Calculated properties

1. In5AlN6 (Cm): PBE calculated minimum vertical band gap 0.201 eV
2. GaAlN2 (Cm): HSE06@PBE calculated minimum vertical band gap 4.229 eV
3. ordered Sc0.5Al0.5N (#123), under biaxial strain of +2% in the (110) plane: PBEsol calculated minimum vertical band gap 0.627 eV
4. ordered In0.25Ga0.75N (#156), [0001] axis strained by -3%, remaining dimensions unchanged: HSE06@PBE calculated minimum vertical band gap 2.121 eV; vs experiment: In0.25Ga0.75N (alloy, wurtzite, P63mc): band gap = 2.71 eV (film, spectroscopic ellipsometry)
5. cubic GeTe (Fm-3m): HSE06@PBE calculated minimum vertical band gap 0.355 eV
6. HfSiO4 (#123): HSE06 calculated minimum vertical band gap 1.413 eV
7. Na4SrSe2I2 (P4/mmm): PBEsol calculated minimum vertical band gap 2.081 eV
8. PTeAsSe2, sheet, +6% uniaxial strain in its plane, at right angles to a shortest lattice vector: LAK (remark: doubtful: the gap is so narrow that the bands may be crossed or inverted) calculated minimum vertical band gap 0.389 eV
9. ordered Ge2.5Si0.5N4 (#216), -3% (001) biaxial strain, out-of-plane dimension fixed: HSE06@PBE calculated minimum vertical band gap 3.093 eV
10. MoSeTe (#186): HSE06 calculated minimum vertical band gap 1.570 eV
11. ordered Ga0.75Al0.25P (#160), 4.5 GPa: PBE calculated minimum vertical band gap 1.829 eV
12. TiO2-II (#60): LDA calculated minimum vertical band gap 2.541 eV; vs experiment: TiO2 (anatase, I41/amd): smallest direct gap = 3.5 eV
13. NaLi2F3 (#71), 4.5 GPa: HSE06@PBE calculated minimum vertical band gap 10.27 eV
14. ordered Mg0.25Zn0.75O (#8): LDA calculated minimum vertical band gap 1.185 eV; vs experiment: Mg0.25Zn0.75O (alloy, P63mc): band gap = 3.83 eV (film, optical absorption)
15. HfF2I2 (#65), 1 GPa: HSE06@PBE calculated minimum vertical band gap 2.886 eV
16. Al2AsSb (R3m), +3% shear strain between [1-100] and [0001]: PW91 calculated minimum vertical band gap 0.506 eV
17. ordered MoS1.25Te0.75 (#6), [010] axis strained by +3%, remaining dimensions unchanged: HSE06@PBE calculated minimum vertical band gap 1.515 eV
18. ScB2N3 (#156): GW (G0W0 from PBE) calculated minimum vertical band gap 2.342 eV
19. Pb4SnSe5 (#139), +2.4% (001) biaxial strain, out-of-plane dimension fixed: HSE06 calculated minimum vertical band gap 0.475 eV
20. chalcopyrite MgSiAs2 (I-42d): PBE0@PBE calculated minimum vertical band gap 2.370 eV; vs experiment: band gap = 1.83 eV
21. ZrGeO4 (#11), 6 GPa: HSE06@PBE calculated minimum vertical band gap 5.638 eV
22. Ba3O2Se (P-3m1), on the lattice of Sr3O2Se: HSEsol calculated minimum vertical band gap 2.165 eV
23. Ta3VO10 (#6), +3.6% (001) biaxial strain, out-of-plane dimension fixed: HSE03 calculated minimum vertical band gap 2.739 eV
24. ordered SnS0.5Se0.5 (#31): HSE06 calculated minimum vertical band gap 1.405 eV
25. ordered WSe1.5Te0.5 (#156), under biaxial strain of -1% in the (0001) plane: HSE06@PBE calculated minimum vertical band gap 1.863 eV
26. B2NP (#160), under biaxial strain of -2% in the (0001) plane: HSE03 calculated minimum vertical band gap 2.008 eV
27. Li2Sr6SbAsO12 (#148), under biaxial strain of -1.6% in the (11-20) plane: HSE06@PBE calculated minimum vertical band gap 5.371 eV
28. ordered Mg2Si0.5Ge0.5 (#166), under biaxial strain of +0.8% in the (0001) plane: PBE0@PBE calculated minimum vertical band gap 1.939 eV
29. ordered AlP0.5Sb0.5 (#115), +2.4% uniaxial strain parallel to [100]: PW91 calculated minimum vertical band gap 0.526 eV
30. ringwoodite (Mg2SiO4): PBE0 calculated minimum vertical band gap 7.378 eV; vs experiment: Mg2SiO4 (Pnma): optical gap = 8.4 eV (optical absorption and reflectivity)
31. ordered WS1.5Se0.5 (#8): PBE0@PBE calculated minimum vertical band gap 2.679 eV
32. chalcopyrite CuInTe2: revPBE+D3(BJ) calculated minimum vertical band gap 0.171 eV; vs experiment: band gap = 0.97 eV (single crystal, 293 K, absorption edge from transmission and reflection)